Calculated properties

Task: estimate the DFT-PBEsol result for NiIn$_{2}$SnO$_{6}$ [R3, rhombohedral].
Answer: largest spin moment on one atom 1.568 μB

Q: What does DFT (LDA) give for Co4InNi [P-6m2]?
A: The volume is 11.8 Å³/atom.

Q: What does DFT-PBEsol give for CrTa$_{2}$CN$_{2}$ [I4/mmm, tetragonal]?
A: The formation energy is -0.74 eV/atom.

Task: estimate the MACE-MPA-0 (machine-learned potential) result for Ti$_{2}$RhAl$_{3}$ [Cmmm, orthorhombic].
Answer: shear modulus (Hill average) 61.97 GPa, Young's modulus (Hill average) 162.4 GPa, Poisson's ratio (Hill average) 0.310, longitudinal speed of sound in a polycrystal 6.658 km/s, transverse speed of sound in a polycrystal 3.493 km/s and elastic Debye temperature 469.2 K

Task: estimate the BEEF-vdW result for Ag$_{4}$Ga [I$\bar{4}$2m, tetragonal].
Answer: volume 20.1 Å³/atom

Task: estimate the DFT (LDA) result for Ge$_{3}$SeTe$_{2}$ [P3m1, trigonal].
Answer: volume 23.9 Å³/atom

Q: What does HSEsol give for Mg2ZnHgSSe3 [Pm]?
A: The calculated band gap is 1.73 eV.

In experiments on C3H6N8O6 (P-1), the volume is 10.13 Å³/atom (298 K, diffraction).
Task: estimate the HSE06+D3(BJ) result for C$_{3}$H$_{6}$N$_{8}$O$_{6}$ [P$\bar{1}$, triclinic].
Answer: volume 10.1 Å³/atom

Q: What does PET-MAD-S 1.6 (machine-learned potential) give for ScPb2TaO6 [P4/mmm] (at 8 GPa)?
A: The volume is 12.8 Å³/atom.

Task: estimate the HISS result for BeMg$_{3}$S$_{2}$Te$_{2}$ [R3m, rhombohedral].
Answer: volume 25.0 Å³/atom

Task: estimate the DFT-PBEsol result for RuCo$_{4}$Ag$_{3}$ [Pmmm, orthorhombic] (in the RuCo$_{4}$Ni$_{3}$ lattice).
Answer: net magnetic moment 0.68 μB/atom

Task: estimate the TASK result for Cr4Al3 [I4/mmm] (remark: doubtful).
Answer: density of states within about 0.2 eV of the Fermi level 0.397 states/eV per atom, spin polarisation near the Fermi level 24.86 % and largest spin moment on one atom 3.143 μB

Task: estimate the PET-OMat-S (machine-learned potential) result for Co$_{2}$Cu$_{4}$Al [C2/m, monoclinic].
Answer: bulk modulus 146 GPa

When Bi2Te3 (R-3m) is measured, the smallest direct gap is 0.18 eV.
Q: What does hybrid DFT (HSE06) give for Bi2Te3 [P21/m]?
A: The calculated smallest direct gap is 1.378 eV and the median energy of the optical transitions is 2.597 eV.

Task: estimate the MACE-MPA-0 (machine-learned potential) result for HfZr$_{2}$C$_{2}$ [P3m1, trigonal].
Answer: volume 15.6 Å³/atom

Q: What does LDA (VWN) give for Ir$_{3}$Co$_{4}$ [Immm, orthorhombic]?
A: The net magnetic moment is 0.50 μB/atom.

Task: estimate the optB88-vdW result for niobium ditelluride (NbTe$_{2}$) [Pa$\bar{3}$, cubic] (remark: doubtful: it includes the strain energy of another functional's geometry).
Answer: energy relative to the C2/m structure 388.6 meV/atom

Q: What does DFT (r2SCAN) give for Ba$_{2}$NiPtRu$_{2}$Ge$_{4}$ [P$\bar{4}$m2, tetragonal] (+2.25% equibiaxial strain in (001))?
A: The lattice constant a is 4.224 Å, the lattice constant c is 12.05 Å, the density is 7.888 g/cm³, the mean distance to the nearest neighbour is 2.645 Å, the shortest distance from Pt to its first shell of neighbours is 2.467 Å and the longest distance from Pt to its first shell of neighbours is 2.467 Å.

Task: estimate the LMBJ result for CaZnCdWO$_{6}$ [R3, rhombohedral] (remark: doubtful).
Answer: mean electron effective mass 3.05 m_e

Task: estimate the DFT-PBEsol result for Co$_{2}$WSi$_{3}$ [P$\bar{4}$m2, tetragonal] (ε$_{biax}$ = +1.6% in the (001) plane, all other strains zero).
Answer: calculated smallest direct gap 0.323 eV

Task: estimate the DFT (r2SCAN) result for Lu$_{5}$SbBi$_{4}$ [I4/m, tetragonal].
Answer: formation energy -0.99 eV/atom

Q: What does hybrid DFT (HSE06) give for Cs$_{2}$Rb$_{2}$KCuSb$_{2}$ [R$\bar{3}$m, rhombohedral] (+2% equibiaxial strain in (10$\bar{1}$0))?
A: The strain normal to the (10-10) plane is -1.518 %.

Q: What does GLLB-SC give for SrZrO3 [Pnma]?
A: The calculated smallest direct gap is 6.936 eV.

Task: estimate the TPSS result for scandium phosphide (ScP) [P6$_{3}$/mmc, hexagonal] (wurtzite-type initial configuration).
Answer: density of states within about 0.2 eV of the Fermi level 0.059 states/eV per atom

Q: What does DFT (r2SCAN) give for In$_{2}$Al$_{2}$PSb$_{3}$ [P4mm, tetragonal] (in the In$_{2}$Ga$_{2}$PSb$_{3}$ lattice)?
A: The density of states within about 0.2 eV of the Fermi level is 0.443 states/eV per atom.

Task: estimate the hybrid DFT (HSE06) result for Ge$_{6}$S$_{3}$Se$_{2}$Te [Cm, monoclinic] (ε$_{biax}$ = +2.4% in the (001) plane, all other strains zero).
Answer: calculated smallest direct gap 0.621 eV

Task: estimate the hybrid DFT (HSE06) result for BaSrCaFeS$_{6}$ [P4$_{2}$/mmc, tetragonal].
Answer: net magnetic moment 0.40 μB/atom

Q: What does DFT-PBEsol give for KNaPH [P3m1, trigonal]?
A: The bulk modulus is 19 GPa.

Measurements on SeO2 (P42/mbc) at ambient pressure find a refractive index of 1.76 (at 589 nm).
Q: What does HSE06+BSE give for selenium dioxide (SeO$_{2}$) [Pmc2$_{1}$, orthorhombic] (at a pressure of 1 GPa)?
A: The binding energy of the lowest direct exciton is 1.157 eV, the energy of the lowest bright exciton is 4.402 eV and the refractive index at 589 nm with excitons is 2.142.

Q: What does r2SCAN+rVV10 give for Ti$_{3}$V$_{3}$Ir$_{2}$ [R32, rhombohedral]?
A: The volume is 14.3 Å³/atom.

Task: estimate the PBEsol+SOC result for RbMnAs [P4/nmm, tetragonal].
Answer: net magnetic moment 0.00 μB/atom

Task: estimate the DFT (r2SCAN) result for PbGe$_{3}$C$_{2}$ [P3m1, trigonal] (-2.25% equibiaxial strain in (11$\bar{2}$0)).
Answer: strain normal to the (11-20) plane 1.411 %